| Crystal | Space group | System | Theory | Result | expt. |
|---|---|---|---|---|---|
| SnGe2SiO8 | C2/m, no. 12 | (001) plane strained biaxially by -1.5% | DFT-LDA | lattice constant a 8.568 Å; lattice constant b 5.736 Å; lattice constant c 4.512 Å; density 6.292 g/cm³; mean distance to the nearest neighbour 1.819 Å; shortest distance from Sn to its first shell of neighbours 2.006 Å | - |
| VZnRbF6 | Imma, no. 74 | - | PBE+U | lattice constant a 7.330 Å; lattice constant b 7.597 Å; lattice constant c 10.60 Å | - |
| GeHfO4 | P21/m, no. 11 | -1.5% strain applied along the [100] axis | GGA-PBEsol | lattice constant a 5.955 Å; lattice constant b 3.851 Å; lattice constant c 8.994 Å; density 5.077 g/cm³; mean distance to the nearest neighbour 1.830 Å; shortest distance from O to its first shell of neighbours 1.732 Å | - |
| 3R-RhCuO2 | - | +0.8% strain applied along the [1-100] axis | r²SCAN | lattice constant a 3.106 Å; lattice constant c 17.03 Å; density 6.983 g/cm³; mean distance to the nearest neighbour 1.887 Å; shortest distance from Cu to its first shell of neighbours 1.832 Å; longest distance from Cu to its first shell of neighbours 1.832 Å | unstrained RhCuO2 (R-3m): a = 3.08, c = 17.09 Å |